compound  symmetry  case  theory  remark  result  experiment
K2InSb2  Pnma  temperature: 300, carriers: electrons, doping: 19  r2SCAN  -  AMSET electron mobility along the second-best axis at 300 K 7 cm²/Vs; polar optical phonon (POP) fraction of intrinsic electron scattering at 300 K 97 %; electron POP scattering rate at 300 K (undoped crystal) 155.5 per ps; electron mobility at n = 10¹⁹ cm⁻³ and 300 K (AMSET) 19 cm²/Vs; electrical conductivity σ calculated with AMSET for 10¹⁹ cm⁻³ electron doping at 300 K 31 S/cm; electron deformation potential 1.2 eV  -
Ba2PbTeO6  #148  -  HSE06  -  average volume per atom 16.2 Å^3/atom  -
LiAl7Si2N10  #29  -  r2SCAN  -  magnetization M 0.00 μB per atom  -
Cs3Bi2Br9 perovskite  -  temperature: 300, bands: hse06, carriers: holes, doping: 19  derived from HSE06 and from r2SCAN's bands fitted to HSE06's (with spin-orbit coupling)  -  computed energy gap including spin-orbit interaction 2.23 eV  optical gap = 2.62 eV (powder, absorption edge)
Y3InC  #221  -  r2SCAN  -  spectral width of the hyperbolic region 0.00 eV; chroma C* 9; color coordinate L* 72; red–green coordinate a* 4; b* -8; flat-surface absorptance averaged over the solar spectrum 55 %  -
PbPo(BO3)2  #148  -  HSE06  -  computed energy gap 3.79 eV  -
Zn2F5  #71  -  r2SCAN+rVV10  the magnetic order is undecided  largest atomic magnetic moment 0.13 μ_B; J_s 0.08 T; absolute DOS spin polarization at E_F 21 %; energy by which FM order is favored over the best competing order 3 meV per magnetic atom  -
LiTcO2F4  P-421m  -  HSE06  -  computed E_g (direct) 4.23 eV  -
Na2LiAlF6  #146  -  r2SCAN  -  high-frequency relative permittivity 1.85  -
LaSnH  #63  -  r2SCAN  -  highest Γ-point phonon frequency without LO–TO splitting 794 cm⁻¹; lowest optical phonon frequency 55 cm⁻¹; ν(H) for oscillation in unison with its own images 708 cm⁻¹  -
FeSe  #129  -  HSE06  -  computed E_g (direct) 1.65 eV  -
zircon-type YPO4  -  temperature: 300  r2SCAN  -  four-phonon (4ph) share of scattering among the phonons responsible for heat transport at 300 K from the Peierls–Boltzmann equation in r2SCAN 6 %; Λ_50 at 300 K (phonon BTE, r2SCAN) 46.0 nm  -